Computed values

[OFR2] Ta3Ru (Fm-3m, no. 225) (remark: doubtful: it includes the strain energy of another functional's geometry): total energy with respect to the P4/mmm structure = 63.15 meV per atom
[PET-OMAD-S (machine-learned potential)] LaPdP (P-6m2, no. 187): frequency of the lowest Γ-point optical mode (negative values denote imaginary frequencies) = 99.76 1/cm
[DFT-HSE06] Zn3Cu (Pmmm) (remark: doubtful: it relaxed to a cell whose proportions differ from the given one's by over 8%): frequency of the lowest Γ-point optical mode (negative values denote imaginary frequencies) = 114.0 1/cm
[vdW-DF2] BaSrSi (F-43m, no. 216) (remark: without LO-TO splitting): highest Γ-point phonon frequency = 158 1/cm
[DFT-PBEsol] CsErS2 (R-3m), -2.4% biaxial strain in the (0001) plane: strain component in the direction normal to (0001) = 1.406 %
[SCAN] MgCoNi2C (P4/mmm) (remark: doubtful: it includes the strain energy of another functional's geometry): formation energy = -0.07 eV atom⁻¹
[DFT-r2SCAN] Sr3CaSn2O8 (Pm): mean nearest-neighbour (NN) distance of calcium for a coordination number of 7 = 2.478 Å, mean nearest-neighbour (NN) distance of strontium for a coordination number of 7 = 2.565 Å
[AM05] Zr2Co2Ag (Immm), +1.5% biaxial strain in the (001) plane, other dimensions held: net magnetization = 0.12 μB per atom
[CHGNet 0.3.0 (machine-learned potential)] CoSn2 (I4/mcm, no. 140), uniaxial strain ε = +3% along [110] (remark: without LO-TO splitting): highest Γ-point phonon frequency = 127 1/cm
[DFT (LDA)] GaAl5P6 (P-4m2, no. 115), at a pressure of 2 GPa: calculated electronic band gap = 1.39 eV
[TM] NaBrF2 (P63/mmc, no. 194): mean atomic volume = 17.8 A^3/atom
[vdW-DF2] InS (Pnnm, no. 58), (001) plane strained biaxially by +0.5%: mean atomic volume = 28.4 A^3/atom; vs measured: unstrained InS (Pnnm): volume = 23.29 Å³/atom (diffraction)